LiNbO2 (space group R3m) | r²SCAN | volume: 9.6 Å³/atom; vs observed: LiNbO2 (P63/mmc): volume = 9.66 Å³/atom (diffraction)
Sr₂CdAl₇ intermetallic (space group P4̄m2) | r²SCAN | volume: 22.5 Å³/atom
Ti3Fe5RuSi3 (space group Imm2) | GGA-PBEsol | volume: 11.5 Å³/atom
Nb₂IrAl₃ intermetallic (space group P6₃/mmc) | CHGNet 0.3.0 (machine-learned potential) | volume: 15.7 Å³/atom
Sr₄YPt₄ intermetallic (space group C2/m) | PET-OMAD-S (machine-learned potential) (remark: doubtful: it relaxed to a cell whose proportions differ from the given one's by over 8%) | volume: 26.4 Å³/atom
dolomite-type B₂CaO₆Sn | LDA | volume: 10.7 Å³/atom; vs observed: volume = 10.96 Å³/atom (diffraction)
BrCs₂F₂I₃Ru (space group Fmm2) | HSE | volume: 39.7 Å³/atom
Zr₂InAl intermetallic (space group Pmmm) | SG4 | volume: 20.1 Å³/atom
Cs2WBr6 (space group Fm-3m) | r²SCAN | volume: 34.7 Å³/atom; vs observed: volume = 34.34 Å³/atom (diffraction)
K₂MgSnS₄ (potassium magnesium tin sulfide) (space group I4̄2m) | HSE | volume: 25.5 Å³/atom
ScTi3AsP (space group Amm2) | r²SCAN | volume: 16.3 Å³/atom
FeOs₃In₁₂ intermetallic (space group Amm2) | GGA-PBEsol | volume: 21.7 Å³/atom